First-principles data

At the HSE06@PBE level, AlGa2PAs2 (space group I-4m2) shows a calculated band gap of 1.84 eV.

At the r2SCAN level, Ga2Sc8AlYN12 (space group C2/m) shows a mean distance from the Al site to its 6 nearest neighbours of 2.130 Å.

At the PBE level, SnZn2GeO6 (space group R3) (-1% equibiaxial strain in (0001)) shows a lattice constant a of 5.163 Å, a lattice constant c of 14.20 Å, a density of 6.355 g/cm³, a mean distance to the nearest neighbour of 1.964 Å, a shortest distance from Zn to its first shell of neighbours of 2.007 Å and a longest distance from Zn to its first shell of neighbours of 2.272 Å.

At the PBE level, Zr3CN2 (space group C2/m) (C2/m chemical order, 50% hetero-pairs) shows an energy of formation of -1.52 eV per atom.

At the rigid-ion Morse (force field) level, tetragonal rutile SnO2 (+3% equibiaxial strain in (001)) (remark: without LO-TO splitting) shows a top optical phonon of 791 cm⁻¹. Experimentally, unstrained SnO2 (P42/mnm) has a highest zone-centre phonon of 781 cm⁻¹ (Raman).

According to PBEsol, NiCoHfSi2 (space group I-4m2) (+2.4% equibiaxial strain in (001)) has a volume of 13.5 Å³ per atom.

According to AM05, ordered WSe0.5Te1.5 (space group P3m1) (-1.2% [11-20] uniaxial strain) has a calculated band gap of 0.73 eV.

At the HSEsol level, a two-dimensional structure of ordered W0.5Mo0.5O3 shows a calculated band gap of 1.10 eV.

At the MACE-MPA-0 (machine-learned potential) level, Ti3LaB (space group Pm-3m) shows an energy of formation of 0.09 eV per atom.

At the HSE06 level, EuB6 (space group Pm-3m) shows a net moment of 0.99 μB per atom. As measured, EuB6 (Pm-3m) has a saturation moment per atom of 1 μB (cubic hexaboride).

According to PBE, CsK5S6 (space group Amm2) has a density of 2.175 g/cm³, a mean distance to the nearest neighbour of 2.694 Å, a lattice constant a of 6.077 Å, a lattice constant b of 15.14 Å, a lattice constant c of 8.638 Å and a mean distance from the Cs site to its 2 nearest neighbours of 3.436 Å.

At the PET-OMAD-S (machine-learned potential) level, TiN (+0.5% [110] uniaxial strain) (remark: without LO-TO splitting) shows a top optical phonon of 538 cm⁻¹.